Simulation summary

| Compound | Symmetry | Case | Theory | Remark | Result | experiment |
|---|---|---|---|---|---|---|
| monoclinic K2ScSbTe3S | Pm, no. 6 | +2.4% uniaxial strain along [001], other dimensions held | HSE06 | - | computed electronic band gap 1.91 eV | - |
| rhombohedral CrSiTe3 (chromium silicon tritelluride) | R-3, no. 148 | +0.8% uniaxial strain along [1-100] | MS1 | - | magnetic moment per atom 0.60 μ_B/atom | unstrained CrSiTe3 (layered van der Waals honeycomb, R-3): saturation moment per atom 0.6 μB (single crystal, 2 K, isothermal magnetization) |
| hexagonal BaZnGa | P-6m2, no. 187 | - | SevenNet-l3i5 (machine-learned potential) | - | G_Hill 12.15 GPa; Hill-averaged Young's modulus 32.42 GPa; elastic modulus C11 49.56 GPa; elastic modulus C12 23.48 GPa; elastic modulus C13 26.06 GPa; elastic modulus C33 42.36 GPa | - |
| cubic Pd7In | Fm-3m, no. 225 | - | LDA (VWN) | doubtful | near-Fermi-level density of states (DOS, window half-width ≈ 0.2 eV) 1.411 states/eV per atom | - |
| tetragonal MgAg2Se4 | I41/a, no. 88 | - | PET-OMAD-S (machine-learned potential) | - | elastic modulus C44 14.37 GPa; ω_max(Γ) of the simulation cell 249.7 cm^-1; Poisson's ratio (Hill) 0.367; aggregate compressional wave velocity V_P 3.440 km/s; isotropic aggregate V_S 1.576 km/s; θ_D from elastic constants 188.6 K | - |
| cubic NaSrAs | F-43m, no. 216 | - | optB88-vdW | - | atomic volume 30.9 A^3/atom | NaSrAs (P-62m): volume 27.04 Å³/atom (diffraction) |
| monoclinic ScVO4 (scandium orthovanadate) | P2/c, no. 13 | -1.6% uniaxial strain along [010] | PBEsol | - | E_strained − E_unstrained 1.084 meV/atom; σ (uniaxial, tension positive) -2.197 GPa | - |
| MgZn3O4 | Cmmm | -2.4% uniaxial strain along [100] | PET-MAD-S 1.6 (machine-learned potential) | - | E_strained − E_unstrained 4.145 meV/atom; σ (uniaxial, tension positive) -5.902 GPa | - |
| tetragonal CsLiZnO2 | I-4m2, no. 119 | - | WC | - | atomic volume 15.0 A^3/atom | - |
| trigonal Ta2V2CN | P-3m1, no. 164 | - | PBEsol | - | atomic volume 12.0 A^3/atom | - |
| trigonal CoCu2In2 | P3m1, no. 156 | - | r2SCAN | - | near-Fermi-level density of states (DOS, window half-width ≈ 0.2 eV) 0.385 states/eV per atom; spin polarisation in the vicinity of the Fermi level -28.57 %; largest atomic spin magnetic moment 1.545 μB | - |
| NiBiSe | Pmn21 | - | SevenNet-0 (machine-learned potential) | - | bulk modulus B_0 81 GPa | - |
| orthorhombic LaAlTa2O8 | Imm2, no. 44 | - | PBEsol | - | computed electronic band gap 3.04 eV | - |
| cubic PtGaGe | F-43m, no. 216 | - | MS-B86bl | doubtful | near-Fermi-level density of states (DOS, window half-width ≈ 0.4 eV) 0.345 states/eV per atom | - |
| tetragonal SrAgZnGa2 | I-4m2, no. 119 | - | PBEsol | - | elastic modulus C33 91.38 GPa; elastic modulus C44 30.39 GPa; direction-averaged ω_p 5.822 eV; intraband plasma energy for polarisation parallel to the basal plane 5.480 eV; bare c-axis plasma frequency ω_p,c 6.450 eV; bulk resistivity × MFP, directional mean 11.74 10⁻¹⁶ Ω m² | - |
| trigonal Cd2SnSSe2 | P3m1, no. 156 | on the lattice of Cd2ZnSSe2 | HLE17 | - | computed electronic band gap 1.39 eV | - |